DFT results

TaCu3Se2Te2 (#35) by DFT-r2SCAN => incompressibility 35 GPa
GeSn2S5Se (#156) by rVV10 => incompressibility 37 GPa
ZnCdLi2Sb2 (#160) by PET-MAD-S 1.6 (machine-learned potential) => incompressibility 42 GPa
RhPd5V2 (#139) by SevenNet-l3i5 (machine-learned potential) => incompressibility 196 GPa
Sn2Ni5Ru (#139) by DFT-PBEsol => incompressibility 195 GPa
Sn5Ge4Pb3 (#156) by DFT-PBEsol => incompressibility 43 GPa
D019 AlTi3 by DFT-PBEsol => incompressibility 122 GPa [lab value: bulk modulus = 113 GPa]
Ba2LaSbO6 (C2/m) by DFT-PBEsol => incompressibility 126 GPa
CuAuCa2 (#225) by SevenNet-l3i5 (machine-learned potential) => incompressibility 45 GPa
ZnMgLi2As2 (#115) by DFT-HSE06 => incompressibility 54 GPa
Al3Ga2P3As2 (#160) by MACE-MPA-0 (machine-learned potential) => incompressibility 85 GPa
CuNi2Ta (#119) by EAM (force field) => incompressibility 198 GPa
CrB3 (#166) by PET-OMAD-S (machine-learned potential) => incompressibility 260 GPa
ScInSe2 (R-3m) by DFT-r2SCAN => incompressibility 45 GPa
NbW2Ta2 (#107) by DFT-HSE06 => incompressibility 238 GPa
Nb3VC2N2 (Pmm2) by PET-OMat-S (machine-learned potential) => incompressibility 258 GPa